GGA-PBEsol gives InGa<sub>2</sub>Al<sub>3</sub>As<sub>2</sub>P<sub>4</sub> (P1) a calculated largest energy gap near the Fermi level of 1.286 eV and a calculated energy gap between occupied and unoccupied states of 1.286 eV. GGA-PBEsol gives the neutral H interstitial in C49 titanium disilicide (Cmcm) (30-atom simulation cell) a DOS within ~0.4 eV of E<sub>F</sub> of 0.301 states/eV per atom. GGA-PBE predicts that MoGeSi (I4mm) has a DOS within ~0.2 eV of E<sub>F</sub> of 0.121 states/eV per atom. GGA-PBEsol predicts that a Si-on-Ga substitution in zinc blende gallium nitride (1/16 substitution) has a cell length a of 4.495 Å, an average of the 4 shortest interatomic distances from the doping site of 1.787 Å and a per-atom volume change ΔV/V<sub>0</sub> of -0.157 %. PBE+D3(BJ) predicts that NbSnS<sub>2</sub>Se<sub>2</sub> (Pmm2) has an E<sub>f</sub> of -0.6 eV per atom. GGA-PBE predicts that a (100)-oriented surface of FeCoPd (I4mm) (7.2 Å slab) has an avg. NN distance r<sub>NN</sub> of 2.422 Å, a film thickness (nucleus to nucleus) of 5.750 Å and a shortest interatomic distance of 2.270 Å. GGA-PBE predicts that a (11-20)-oriented surface of ordered Cd<sub>0.5</sub>Hg<sub>0.5</sub>S (P3m1) (8.4 Å slab) has an avg. NN distance r<sub>NN</sub> of 2.512 Å, a film thickness (nucleus to nucleus) of 6.691 Å and a shortest interatomic distance of 2.478 Å. GGA-PBE gives the (0001) surface of D019 WCo3 (P63/mmc) (6.1 Å film) a magnetic moment of 0.4 μ_B/atom. PBE0@PBE gives ordered Zn<sub>0.5</sub>Hg<sub>0.5</sub>S<sub>0.5</sub>Se<sub>0.5</sub> (R3m) a calculated direct gap E<sub>g</sub>,dir of 1.901 eV. r²SCAN gives a neutral Br-on-Cl antisite defect (site 2 of 2) in a sheet of ordered ZrNCl<sub>0.75</sub>Br<sub>0.25</sub> (36-atom supercell, referenced to the pure elements) an energy of formation of 0.4 eV. GGA-PBE gives the neutral O interstitial in Pb<sub>3</sub>S<sub>2</sub>Se (P-3m1) (36-atom simulation cell) a calculated energy gap between occupied and unoccupied states of 0.065 eV. Measurements on CaB6 (Pm-3m) find a work function of 2.9 eV (thermionic emission). rSCAN predicts that the (110) surface of CaB6 (Pm-3m) (5.9 Å film) (remark: doubtful) has a vacuum work function of 5.2 eV. GGA-PBEsol gives ScInAlN<sub>3</sub> (Cm) a cell length a of 17.78 Å, a b-axis lattice constant of 3.373 Å, a cell length c of 5.280 Å, a crystallographic density D<sub>x</sub> of 4.797 g/cc, an avg. NN distance r<sub>NN</sub> of 2.000 Å and a β (conventional cell) of 90.19 °. LAK predicts that a sheet of MoSSe (Pm) (2 layers) (remark: doubtful) has an electron affinity (EA) of 4.4 eV. GGA-PBEsol predicts that a (100)-oriented surface of RuCuAl<sub>4</sub> (I422) (11.9 Å slab) has a DOS within ~0.2 eV of E<sub>F</sub> of 0.495 states/eV per atom. PBEsol+D3 gives a (001)-oriented surface of ordered Sn<sub>0.5</sub>Ge<sub>0.5</sub>O<sub>2</sub> (I4<sub>1</sub>/a) (8.2 Å slab) (remark: doubtful: it includes the strain energy of another functional's geometry) a surface energy per unit area of 1.2 J m⁻². Measurements on Si2N2O (Cmc21) find a = 8.872, b = 5.492, c = 4.849 Å (diffraction, on the paper's own axes). GGA-PBEsol gives Si2N2O (Cmc21) a cell length a of 8.926 Å, a b-axis lattice constant of 5.520 Å and a cell length c of 4.867 Å. MACE-MPA-0 (machine-learned potential) gives a neutral Sc vacancy in wolframite-type scandium tantalate (24-atom supercell, referenced to the pure elements) an energy of formation of 13.9 eV. r²SCAN predicts that a (0001)-oriented surface of geikielite (magnesium titanate) (9.2 Å slab) has an electron affinity (EA) of 1.9 eV. GGA-PBEsol gives the (110) surface of antifluorite Mg2Sn (Fm-3m) (14.3 Å film) an avg. NN distance r<sub>NN</sub> of 2.890 Å, a film thickness (nucleus to nucleus) of 12.17 Å and a shortest interatomic distance of 2.850 Å. In experiments on KI (Fm-3m), the band gap is 6.2 eV (B1 (NaCl-type)). HSE06@PBE predicts that potassium iodide (Fm-3m) has a calculated largest energy gap near the Fermi level of 4.837 eV and a calculated energy gap between occupied and unoccupied states of 4.837 eV. RPBE predicts that a (010)-oriented surface of CuGaSeTe (Cc) (8.3 Å slab) has an electron affinity (EA) of 3.6 eV. GGA-PBE gives Mg3Cd3Te5Se (Cm) a direction-averaged hole mass m<sub>h</sub> (harmonic mean) of 0.396 m0 and a mixing energy relative to Cd<sub>6</sub>Te<sub>5</sub>Se and Mg<sub>6</sub>Te<sub>5</sub>Se in the P31m structure of 10.02 meV per atom. GGA-PBEsol predicts that ordered Sn<sub>0.25</sub>Si<sub>0.75</sub>SSe (P1) has an E<sub>f</sub> of -0.5 eV per atom.